Calculated properties

| compound | space group | system | theory | remark | highest Γ-point phonon frequency [1/cm] | measured |
|---|---|---|---|---|---|---|
| Ir3 Nb1 | Pm-3m | - | GGA-PBEsol | without LO-TO splitting | 174 | - |
| fluorite-type LuH2 | - | +2.25% biaxial strain in the (001) plane, other dimensions held | GGA-PBEsol | without LO-TO splitting | 1156 | unstrained LuH2 (Fm-3m): highest zone-centre phonon = 1200 cm⁻¹ (powder, Raman spectroscopy) |
| Ag1 Al3 | P-6m2 | - | GGA-PBEsol | without LO-TO splitting | 302 | - |
| LaZn | Pm-3m | at 4 GPa | GGA-PBEsol | without LO-TO splitting | 138 | - |
| ZnO | F-43m | at 2 GPa | GGA-PBEsol | without LO-TO splitting | 396 | ZnO (P63mc): highest zone-centre phonon = 552 cm⁻¹ (the silent B1 mode, at 10 K, by inelastic neutron scattering, on a single crystal) |
| Cu1 Na2 O2 | I4/mmm | - | SevenNet-l3i5 (machine-learned potential) | without LO-TO splitting | 738 | - |
| Ag3 Rh1 | P-6m2 | - | r2SCAN meta-GGA | without LO-TO splitting | 191 | - |
| NiAs-type SnCu | P6_3/mmc | - | SevenNet-l3i5 (machine-learned potential) | without LO-TO splitting | 199 | - |
| RbSnAs | P63mc | - | PET-MAD-S 1.6 (machine-learned potential) | without LO-TO splitting | 200 | - |
| rock-salt TiC | Fm-3m | - | GFN1-xTB (tight binding) | without LO-TO splitting | 380 | - |
| NaTiS2 | R-3m | - | GGA-PBEsol | without LO-TO splitting | 397 | - |
| Ge1 Pt1 Zr1 | F-43m | at 12 GPa | GGA-PBEsol | without LO-TO splitting | 240 | - |
| Heusler ZrAu2In | Fm-3m | - | PET-OMAD-S (machine-learned potential) | without LO-TO splitting | 137 | - |
| MgAg2Zn | Fm-3m | - | GGA-PBEsol | without LO-TO splitting | 248 | - |
| Heusler HfPd2Al | Fm-3m | at 8 GPa | DFT-LDA | without LO-TO splitting | 265 | - |
| Au1 O2 Y1 | P6_3/mmc | - | GGA-PBEsol | without LO-TO splitting | 684 | - |